DFT results

[rMS-RPBEl] Ba1 Ga5, film, in (10-10) orientation,, about 8 Å thick, with Au for the outermost Ga: E_vac − EF = 3.68 eV
[HSE06] Al6 Ni5 Pt1(0 1 0) (space group Cmmm), 18.5 Å film: E_vac − EF = 4.88 eV
[r²SCAN+D3(BJ)] Mg2 Pd3 Sn1(10-10) (space group P-3m1), 11.7 Å film: E_vac − EF = 3.67 eV
[HSE12] Mn1 Ni3 Zn2(10-10) (space group P-3m1), 3.5 Å film: E_vac − EF = 3.92 eV
[LDA] 2H-vanadium diselenide, isolated sheet, 2 layers: E_vac − EF = 5.82 eV; vs experimental value: VSe2 (P-3m1): work function 5 eV (film, 1 layer, 300 K, synchrotron photoemission)
[PBEsol] Ir2 La5(0 0 1) (space group C2/c), 3.6 Å film: E_vac − EF = 2.65 eV
[PBEsol] Ca1 Mn2 N1 P1(1 0 0) (space group Cmcm), 5.3 Å film: E_vac − EF = 3.79 eV
[HSE06] Al1 Ga2 Sr1(0 0 1) (space group Pnma), 5.7 Å film (remark: doubtful): E_vac − EF = 3.42 eV
[LDA] Y5GaAl4 (space group P4/mmm), (110) surface, 5.0 Å film: E_vac − EF = 3.36 eV
[rev-vdW-DF2] Pd1 Pt2 Se6 (space group P-31m), isolated sheet, 2 layers: E_vac − EF = 5.06 eV
[PBEsol] Al1 Au1 Ti1, film, in (11-20) orientation,, about 11 Å thick: E_vac − EF = 4.59 eV
[r²SCAN+SOC] Co1 Ni4(1 1 0) (space group I4/m), 3.9 Å film: E_vac − EF = 4.26 eV
[PBEsol] Ga3 Nb1 Ti4(1 0 1) (space group I4/mcm), 9.0 Å film: E_vac − EF = 3.97 eV
[HSE06] Al2 Pd1 Ti3(1 0 0) (space group Cmmm), 5.7 Å film: E_vac − EF = 3.87 eV
[PBEsol] ordered YAs0.5Sb0.5, film, in (11-20) orientation,, about 8 Å thick (on the ordered crystal's own axes), with La for the outermost Y (remark: doubtful): E_vac − EF = 3.06 eV
[HSE03] Ba1 Ge2 Mg1 Pt1(1 0 0) (space group I-4m2), 4.4 Å film: E_vac − EF = 2.69 eV
[r2SCAN] USi2 (space group I41/amd), (100) surface, 5.8 Å film: E_vac − EF = 3.63 eV; vs experimental value: USi2 (phase not stated): work function 3 eV (thermionic emission)
[r²SCAN+SOC] HfZrMoIr (space group F-43m), (110) surface, 6.9 Å film: E_vac − EF = 4.37 eV
[PBEsol] Hg1 Mn1 Te2(11-20) (space group R-3m), 5.7 Å film: E_vac − EF = 4.79 eV
[r2SCAN] AuAg4In (space group P3m1), (11-20) surface, 8.9 Å film: E_vac − EF = 4.17 eV
[HSE06] Co1 Mo1 Ni2, film, in (001) orientation,, about 8 Å thick ({0001} on the underlying hexagonal axes), with Pt for the outermost Co: E_vac − EF = 5.41 eV
[r²SCAN+rVV10+SOC] Au1 Pt2 Sn4(10-11) (space group R-3m), 11.3 Å film: E_vac − EF = 4.51 eV
[PBEsol] ordered In0.25Ga0.75(1 0 0) (space group I4/mmm), 10.2 Å film: E_vac − EF = 4.21 eV
[r²SCAN+SOC] Au1 P1 Sr1(1 0 0) (space group I-4m2), 8.6 Å film: E_vac − EF = 3.25 eV